Calculated properties

PET-OMAD-S (machine-learned potential) predicts that Zr2MoN3 (space group P-3m1) (remark: without LO-TO splitting) has a highest-frequency Γ mode without LO–TO splitting of 559 cm^-1.
r2SCAN gives NaPt3B (space group P6/mmm) an atomic volume of 14.8 Å^3/atom. Experimentally, it has a volume of 14.67 Å³/atom (diffraction).
PBEsol gives SrZrCu4Si4 (space group P4mm) (at the lattice parameters of SrZrPd4Si4) a calculated band-gap energy of 0.00 eV.
PBE predicts that a freestanding sheet of ordered W0.5Mo0.5O3 (+1.5% uniaxial strain along the shortest lattice vector) has an electron band mass of 0.51 m_e.
LDA predicts that ordered CsI0.5Br0.5 (space group Fm-3m) (under biaxial strain of +1.6% in the (001) plane) (remark: without LO-TO splitting) has a highest-frequency Γ mode without LO–TO splitting of 78 cm^-1.
PBEsol predicts that ordered HgS0.5Se0.5 (space group P3m1) (under biaxial strain of +3% in the (0001) plane) has an a-axis length of 4.379 Å, a lattice parameter c of 6.783 Å, a mass density of 7.550 g/cm3, an average nearest-neighbor distance ⟨dNN⟩ of 2.608 Å, a distance from selenium to the closest atom in its first coordination shell of 2.667 Å and a maximum first-shell bond length around selenium of 2.688 Å.
PBEsol predicts that BaSrFeBiO6 (space group F-43m) (under an applied pressure of 4 GPa) (remark: not the ground state) has a maximum atom-resolved spin moment of 2.278 μ_B.
Stillinger-Weber (force field) gives CdZnTe2 (space group P3m1) a lowest q = 0 optical phonon frequency ν_opt (minus sign if imaginary) of 54.02 cm^-1.
PBEsol predicts that WC-type MoP (under biaxial strain of -3% in the (0001) plane) has an atomic volume of 13.6 Å^3/atom. When unstrained MoP (P-6m2) is measured, the volume is 14.35 Å³/atom (diffraction).
PBE gives δ-WN (space group P-6m2) (+2.4% biaxial strain in the (0001) plane) a strain perpendicular to the (0001) plane of -1.768 %.
PBE gives Pb3Si (space group P-4m2) a calculated band-gap energy of 0.00 eV.
PET-MAD-S 1.6 (machine-learned potential) gives HfV2Nb2N5 (space group R3m) a K0 of 254 GPa.
PBEsol gives TiGeSi2O8 (space group P3m1) (under an applied pressure of 10 GPa) (remark: doubtful) an electron band mass of 4.79 m_e.
SevenNet-l3i5 (machine-learned potential) predicts that In2GaPAs2 (space group P3m1) (+3% uniaxial strain parallel to [0001]) (remark: without LO-TO splitting) has a highest-frequency Γ mode without LO–TO splitting of 321 cm^-1.
r2SCAN predicts that ordered Cd0.25Hg0.75S0.75Te0.25 (space group P3m1) (remark: without LO-TO splitting) has a highest-frequency Γ mode without LO–TO splitting of 276 cm^-1.
HSE06@PBE predicts that ordered In0.5Al1.5O3 (space group R3) (+2.4% biaxial strain in (0001), no Poisson relaxation) has a calculated band-gap energy of 4.97 eV.